Simulation summary

We ran PBEsol on a (10$\bar{1}$1)-oriented surface of ilmenite-type sodium manganese trichloride (film thickness 21.6 Å) and found that its CBM depth below vacuum is 3.44 eV.
We ran PBEsol on AgBr$_{5}$ClCs$_{2}$Cu [I4mm, no. 107] and found that its formation energy from the elements is -1.09 eV per atom.
When In$_{3}$S$_{6}$Sc [P2$_{1}$/m, no. 11] is calculated with PET-OMat-S (machine-learned potential), the formation energy from the elements is -0.81 eV per atom.
We ran r2SCAN on a neutral antimony monovacancy in IrLaSb [P31m, no. 157] (27 atoms per supercell) and found that its mean outward NN displacement Δr around the defect is 0.302 Å and its maximum change in position of a host atom is 0.358 Å.
When RuCu5 [Pm] is calculated with PBEsol+DMFT, the maximum PM-phase persistent d-shell moment is 0.200 Bohr magnetons, the max. instantaneous d moment is 1.516 Bohr magnetons and the quasiparticle mass enhancement is 1.151.
We ran HSE06 on neutral sulfur on the carbon site in C$_{2}$GaSTi$_{4}$ [P$\bar{6}$m2, no. 187] (32 atoms per supercell) and found that its density of electronic states g(E) within roughly 0.4 eV on either side of the Fermi level is 0.260 states/eV per atom.
We ran r2SCAN on Al$_{2}$MoN$_{2}$Zr$_{3}$ [P3m1, no. 156] and found that its formation energy from the elements is -0.95 eV per atom.
When a (10$\bar{1}$1)-oriented surface of In$_{2}$NTi$_{2}$ [R$\bar{3}$m, no. 166] (film thickness 10.8 Å) is calculated with vdW-DF2, the work function Φ is 3.91 eV.
When Ta substituting for Ti (site 2 of 2) in Ti8GaC4 [C2/m] (1 in 16) is calculated with PBEsol (remark: doubtful: it relaxed to a cell whose proportions differ from the given one's by over 8%), the substitution energy E$_{sub}$ is 0.17 eV.
We ran r2SCAN on a (100)-oriented surface of potassium trisulfide [Cmc2$_{1}$, no. 36] (film thickness 3.6 Å) and found that its E$_{surf}$ is 0.32 J m⁻².
When a (11$\bar{2}$0)-oriented surface of Ni$_{3}$Pt [R$\bar{3}$m, no. 166] (film thickness 6.5 Å) is calculated with r2SCAN, the magnetization M is 0.72 Bohr magnetons per atom.
We ran PBEsol on RbAlSbH [R3m] and found that its bulk modulus is 27 GPa.
We ran r2SCAN-L on a neutral platinum monovacancy (8-fold site) in LaNiPt$_{4}$ [P$\bar{3}$1m, no. 162] (vs. pure elements, 36 atoms/cell) (remark: doubtful: it includes the strain energy of another functional's geometry) and found that its defect formation enthalpy ΔH$_{f}$ is 1.91 eV.
When a (010)-oriented surface of Al$_{2}$Ru$_{3}$Ti [Cmmm, no. 65] (film thickness 6.3 Å) is calculated with PBEsol, the E$_{surf}$ is 2.45 J m⁻².
We ran PBEsol on a neutral H interstitial in Y2RuNiGa4 [Amm2] (32-atom cell) and found that its density of electronic states g(E) within roughly 0.4 eV on either side of the Fermi level is 0.574 states/eV per atom.
We ran r2SCAN on a neutral Fe-on-Mo antisite in CsFeMo2O8 [P-3] (36-atom cell) (remark: not the ground state) and found that its calculated maximum bandgap in the neighbourhood of the Fermi energy is 1.256 eV and its calculated energy of the lowest unoccupied state relative to the highest occupied state is 1.256 eV.
When the (100) surface of PdNi4 [I4/mmm] (8.9 Å film) is calculated with PBEsol, the E$_{surf}$ is 2.41 J m⁻².
When a (110)-oriented surface of NbPdTi$_{2}$ [P4/mmm, no. 123] (film thickness 6.7 Å) is calculated with r2SCAN+SOC, the work function Φ is 4.14 eV.
When MgZn2CoF8 [P-1] is calculated with PBEsol, the largest on-site spin moment is 2.555 Bohr magnetons and the excess enthalpy over a mechanical mixture of C2/m Mg$_{3}$CoF$_{8}$ and C2/m Zn$_{3}$CoF$_{8}$ is 1.375 meV per atom.
When Co$_{4}$Hf$_{3}$Zn$_{2}$Zr [C2, no. 5] is calculated with PET-OMat-S (machine-learned potential), the average volume per atom is 15.6 Å³ per atom.
When a neutral indium monovacancy (site 1 of 5) in AgIn$_{12}$Mg$_{3}$ [P4/mmm, no. 123] (vs. pure elements, 32 atoms/cell) is calculated with r2SCAN, the defect formation enthalpy ΔH$_{f}$ is 0.39 eV.
We ran HSE06 on a (100)-oriented surface of In$_{4}$SbTe$_{3}$ [I4/mmm, no. 139] (film thickness 12.3 Å) and found that its density of electronic states g(E) within roughly 0.2 eV on either side of the Fermi level is 0.303 states/eV per atom.
We ran r2SCAN on AuCoIn$_{6}$NiPd [Pm, no. 6] and found that its average volume per atom is 19.3 Å³ per atom.
We ran r2SCAN on a neutral gallium monovacancy (next to 2 As, 1 P and 1 Sb) in AsGa$_{4}$P$_{2}$Sb [Pm, no. 6] (vs. pure elements, 32 atoms/cell) (remark: doubtful) and found that its defect formation enthalpy ΔH$_{f}$ is 2.51 eV.
When Zr6CN4O [C2] is calculated with HISS, the average volume per atom is 12.0 Å³ per atom.
When a neutral nitrogen interstitial defect in BaO$_{8}$Ta$_{5}$ [P4/m, no. 83] (28 atoms per supercell) is calculated with r2SCAN, the maximum change in position of a host atom is 0.125 Å.
When a (110)-oriented surface of Au$_{4}$Ca$_{5}$In [P4/mmm, no. 123] (film thickness 10.1 Å) is calculated with PBEsol, the density of electronic states g(E) within roughly 0.2 eV on either side of the Fermi level is 0.647 states/eV per atom.
We ran HSE06 on the (100) surface of PoGa2Se4 [I4/m] (7.5 Å film) and found that its ionization energy is 6.19 eV.
We ran LDA on CoIr$_{3}$Mg$_{4}$Sn$_{4}$ [I$\bar{4}$2m, no. 121] (remark: doubtful: it includes the strain energy of another functional's geometry) and found that its excess enthalpy over a mechanical mixture of P4/nmm MgCoSn and P4/nmm MgIrSn is 5.055 meV per atom.
When NiSn [P6$_{3}$/mmc, no. 194] is calculated with r2SCAN+rVV10, the average volume per atom is 16.8 Å³ per atom. Experimentally, it has a volume of 18.18 Å³/atom (diffraction).
We ran r2SCAN on Al$_{3}$HfNi$_{4}$ [R$\bar{3}$m, no. 166] and found that its density of electronic states g(E) within roughly 0.4 eV on either side of the Fermi level is 0.501 states/eV per atom.
We ran PBEsol on a neutral phosphorus monovacancy (next to 1 P and 4 Re) in P$_{4}$Re$_{3}$ [P$\bar{1}$, no. 2] (35 atoms per supercell) and found that its density of electronic states g(E) within roughly 0.4 eV on either side of the Fermi level is 0.433 states/eV per atom.